crystal & space group & case & theory & remark & result & measured \\
\hline
V-Pd compound V$_4$Pd$_5$ & I4/mmm & (001) surface plane, 7.4 Å slab & r²SCAN & - & density of states within about 0.2 eV of the Fermi energy 0.867 states/eV per atom & - \\
WTiO4 & Pmc21 & - & BLYP & doubtful: it includes the strain energy of another functional's geometry & ΔH$_f$ -2.49 eV/atom & - \\
CaCu3O4 & Cmmm & S substituting for O, 25% S & HSE & doubtful & calculated widest gap in the density of states around E$_F$ 1.340 eV; calculated energy of the lowest unoccupied state relative to the highest occupied state 1.340 eV; net magnetic moment of the simulation cell (spin only) 0.999 Bohr magnetons; largest local magnetic moment (spin contribution) 0.562 Bohr magnetons & - \\
ceria (CeO2) & Fm-3m & (111) surface, 15.6 Å film & GGA-PBEsol & - & ionization potential (IP) 6.33 eV & CeO2 (Fm-3m): ionisation energy 7.7 eV (film, (111) face, photoelectron spectroscopy) \\
GaAl$_3$N$_3$As & P3m1 & - & GGA-PBEsol & - & density of states within about 0.4 eV of the Fermi energy 0.196 states/eV per atom & - \\
hafnium titanium silicide HfTi$_2$Si$_2$ & P4/mbm & - & r²SCAN & - & density of states within about 0.4 eV of the Fermi energy 0.665 states/eV per atom & - \\
MgTiO$_3$ (magnesium titanate) & P-1 & (001) surface plane, 10.1 Å slab & GGA-PBEsol & - & calculated band gap E$_g$ 3.45 eV & bulk MgTiO3 (R-3): band gap 3.7 eV (298 K) \\
L12 titanium trialuminide(111) slab & Pm-3m & 11.4 Å slab & GGA-PBEsol & - & density of states within about 0.2 eV of the Fermi energy 0.387 states/eV per atom & - \\
Nb4AgSnC2 & P-6m2 & neutral Ag-on-Sn antisite, 32-atom cell & HSE & - & density of states within about 0.4 eV of the Fermi energy 0.399 states/eV per atom & - \\
Ca-Mg-Zn compound CaMg$_6$Zn$_6$ & P6/mmm & (10-11) surface plane, 4.2 Å slab & optB88-vdW & doubtful: it includes the strain energy of another functional's geometry & surface energy γ 1.08 J/m² & - \\
Y-Ir-Ga compound YIr$_4$Ga$_6$ & I-42m & (001) surface plane, 4.6 Å slab & GGA-PBEsol & - & density of states within about 0.2 eV of the Fermi energy 0.662 states/eV per atom & - \\
titanium tungsten carbide Ti$_2$WC$_2$ & R3m & - & r²SCAN & - & a-axis lattice constant 3.033 angstrom; length of lattice vector c 21.82 angstrom & - \\
lithium silver iodide LiAg$_3$I$_4$ & I-42m & - & AM05 & - & calculated widest gap in the density of states around E$_F$ 1.946 eV; calculated energy of the lowest unoccupied state relative to the highest occupied state 1.946 eV & - \\
In-Sn compound In$_5$Sn & R32 & neutral $\mathrm{Va_{In}}$ defect (next to 10 In and 2 Sn), 24-atom simulation cell, Sn-rich chemical potentials & GGA-PBEsol & - & formation enthalpy 0.42 eV & - \\
Co$_2$Ru$_4$Ge$_2$Si & Amm2 & - & r2SCAN+rVV10 & doubtful: the cell and its end members may not have kept one structure & alloy formation enthalpy from the P-62m parent compounds Ru$_6$Ge$_2$Si and Co$_6$Ge$_2$Si -51.50 meV per atom & - \\
barium molybdenum tungsten selenide Ba$_2$MoW$_5$Se$_6$ & Pm & - & PET-MAD-S 1.6 (machine-learned potential) & - & v$_t$ (polycrystal) 1.797 km s⁻¹; elastic Debye temperature θ$_D$ 209.8 K & - \\
Au2Ag & I4/mmm & (001) surface, 18.4 Å film & PBEsol+D3 & - & work function 4.96 eV & - \\
MgCdHf$_2$Ti$_2$O$_{10}$ & Cm & - & r²SCAN & doubtful & harmonic mean of the directional hole effective masses 5.112 m₀ & - \\
strontium copper oxide SrCu$_3$O$_4$ & Pm-3n & $\mathrm{In_{Cu}}$ defect, 1 of 12 replaced & MACE-MPA-0 (machine-learned potential) & - & substitution energy -1.35 eV & - \\
orthorhombic vanadium pentoxide(100) slab & Pmmn & 8.8 Å slab & GGA-PBEsol & - & ionization potential (IP) 7.21 eV & - \\
Ag-Zn-Ga compound AgZnGa & I4mm & (100) surface plane, 12.1 Å slab & r²SCAN & doubtful & density of states within about 0.2 eV of the Fermi energy 0.247 states/eV per atom & - \\
palladium germanide Pd$_2$Ge & P31m & $\mathrm{Bi_{Ge}}$ defect (site 1 of 2), 1 of 9 replaced & HSE & - & density of states within about 0.4 eV of the Fermi energy 0.166 states/eV per atom & - \\
Mg$_4$Zn$_4$S$_5$Se$_3$ & P3m1 & $\mathrm{In_{Zn}}$ defect (site 4 of 4), 1 of 12 replaced & r²SCAN & doubtful & substitution energy 1.81 eV & - \\
TaIrGe & Pnma & - & DFT-LDA & - & density of states within about 0.4 eV of the Fermi energy 0.383 states/eV per atom & - \\